Calculated properties

Q: What does DFT (PBEsol) give for InNi2Sb in P2_1, No. 4 (at 4 GPa)?
A: The calculated band gap is 0.00 eV.

Q: What does DFT (PBEsol) give for a 2D form of ordered WTe0.5Se1.5?
A: The hole mass (harmonic mean over directions) is 0.474 m_e.

Task: estimate the EAM (force field) result for Co5NiTi4 in P4/mmm, No. 123 (remark: doubtful: it relaxed to a cell whose proportions differ from the given one's by over 8%).
Answer: volume 13.5 Å³/atom

Task: estimate the EAM (force field) result for Fe2Ni6Pd3Pt in Pmm2, No. 25.
Answer: lowest optical phonon at the zone centre (negative if imaginary) 75.57 cm⁻¹

Task: estimate the PBE+D3(BJ) result for ScB7N8 in Cmm2.
Answer: volume 9.4 Å³/atom

Q: What does r2SCAN meta-GGA give for Al2LaLuO6 in P-3m1, No. 164 (at 6 GPa)?
A: The lattice constant a is 3.490 Å, the lattice constant c is 11.36 Å, the density is 6.427 g/cm³, the mean distance to the nearest neighbour is 1.922 Å, the shortest distance from Lu to its first shell of neighbours is 2.228 Å and the longest distance from Lu to its first shell of neighbours is 2.228 Å.

Task: estimate the SevenNet-0 (machine-learned potential) result for Mg5O6Zn in C2/m, No. 12.
Answer: volume 9.7 Å³/atom

Task: estimate the PET-OMAD-S (machine-learned potential) result for GeIrPd in P4/nmm, No. 129.
Answer: volume 15.4 Å³/atom

Q: What does DFT (PBEsol) give for ordered Mg0.5Zn0.5O in P3m1, No. 156?
A: The energy of formation is -2.08 eV/atom.

Task: estimate the r²SCAN+rVV10 result for ScPb2SbO6 in P4/mmm (+2.4% biaxial strain in the (100) plane).
Answer: volume 13.7 Å³/atom

Q: What does GW (G0W0@PBEsol) give for AlBN2 in P3m1, No. 156 (-1.5% isotropic strain within the (0001) plane)?
A: The calculated band gap is 5.38 eV.

Task: estimate the SCAN result for MoNi3 in Pmmn, No. 59 (remark: doubtful: it includes the strain energy of another functional's geometry).
Answer: energy of formation -0.05 eV/atom

Measurements on CuGaS2 (gallite, I-42d) find a density of 4.35 g/cm³ (calculated from X-ray cell).
Task: estimate the DFT (PBE) result for CuGaS2 (copper thiogallate) in R3m, No. 160.
Answer: density 4.588 g/cm³, mean distance to the nearest neighbour 2.337 Å, lattice constant a 3.744 Å, lattice constant c 17.66 Å and shortest distance from Cu to another atom 2.301 Å

In the lab, HfO2 (monoclinic, P21/c) shows a band gap of 6.0 eV (approximate).
Q: What does DFT-LDA give for rutile hafnium dioxide?
A: The calculated band gap is 3.83 eV.

Task: estimate the r2SCAN meta-GGA result for VSnSe4 in P-3m1 (+1.5% uniaxial strain along [11-20]).
Answer: density of states within about 0.2 eV of the Fermi level 0.313 states/eV per atom, spin polarisation near the Fermi level 58.04 % and largest spin moment on one atom 1.533 μB

Task: estimate the DFT (PBEsol) result for HfN3NbTa in Imm2, No. 44 (at 4 GPa).
Answer: density of states within about 0.2 eV of the Fermi level 0.329 states/eV per atom

Task: estimate the DFT (PBEsol) result for TlInZr2O6 in Amm2.
Answer: volume 14.4 Å³/atom

Q: What does DFT-LDA give for ordered Sn0.125Si0.875 in R3, No. 146?
A: The lowest optical phonon at the zone centre (negative if imaginary) is 99.95 cm⁻¹.

Task: estimate the MACE-MPA-0 (machine-learned potential) result for AuITe2 in Pmma, No. 51 (-1.5% isotropic strain within the (010) plane).
Answer: energy relative to the unstrained cell 1.541 meV/atom and mean in-plane stress, positive in tension -0.505 GPa

Q: What does DFT (PBE) give for a 2D form of AlGa5Se6 (biaxially strained in plane by -0.75%)?
A: The mean distance to the nearest neighbour is 2.471 Å, the height between the outermost atoms is 4.874 Å, the shortest distance from Ga to its first shell of neighbours is 2.479 Å and the longest distance from Ga to its first shell of neighbours is 2.519 Å.

Q: What does PBEsol+U give for AlBi2O6Sc in P4/mmm, No. 123?
A: The volume is 11.7 Å³/atom.

Task: estimate the LAK result for Co6MgP4 in P-6m2, No. 187 (+2% [0001] uniaxial strain).
Answer: density of states within about 0.4 eV of the Fermi level 0.567 states/eV per atom, energy relative to the unstrained cell 3.110 meV/atom and uniaxial stress, positive in tension 4.600 GPa

Task: estimate the r2SCAN meta-GGA result for ordered Mg0.5Cd0.5Sn0.5Ge0.5O3 in R3, No. 146 (-1.5% isotropic strain within the (0001) plane).
Answer: mean electron mass 0.26 m_e

In experiments on MgCO3 (R-3c), the volume is 9.29 Å³/atom (diffraction).
Task: estimate the SevenNet-l3i5 (machine-learned potential) result for MgCO3 (magnesium carbonate) in Pnma, No. 62.
Answer: volume 10.0 Å³/atom

Q: What does r2SCAN meta-GGA give for Ga2AlSbAs2 in Cm (+2% biaxial strain in the (001) plane, other dimensions held)?
A: The hole mass (harmonic mean over directions) is 0.128 m_e, the energy relative to the unstrained cell is 9.134 meV/atom and the mean in-plane stress, positive in tension is 2.906 GPa.

Task: estimate the HSE06 hybrid DFT result for MgHgZn2Te4 in P-4m2.
Answer: calculated band gap 1.57 eV

Q: What does DFT-LDA give for BiEu3P in P-6m2, No. 187?
A: The net moment is 4.19 μB/atom.

Task: estimate the PBE+D3(BJ) result for Pt2SeTe5Ti in P3m1, No. 156.
Answer: volume 24.3 Å³/atom

As measured, PdSi (Pnma) has a volume of 14.65 Å³/atom (diffraction).
Task: estimate the PW91 result for PdSi (palladium monosilicide) in F-43m, No. 216.
Answer: volume 20.4 Å³/atom

Task: estimate the r²SCAN+rVV10 result for OPb2Te in P-4m2, No. 115.
Answer: calculated band gap 0.00 eV

Q: What does DFT (PBEsol) give for ordered Ge0.5Si0.5O2 in P2_12_12, No. 18 ((100) plane strained biaxially by +2.4%, remaining dimensions unchanged)?
A: The calculated smallest direct gap is 2.521 eV.

Q: What does rigid-ion Morse (force field) give for Ba3O9SnTi2 in Cmmm, No. 65 ((001) plane strained biaxially by +2%, remaining dimensions unchanged)?
A: The energy relative to the unstrained cell is 11.15 meV/atom and the mean in-plane stress, positive in tension is 6.394 GPa.